DFT results

crystal; space group; method; result; measured
N; C2/c, #15; BEEF-vdW; theoretical band-gap energy 7.30 eV; N2 (Pa-3): optical gap = 8.5 eV (film, 6 K, VUV absorption)
CoPtNiSi3; Pmm2; r2SCAN+rVV10; E_form -0.31 eV atom⁻¹; -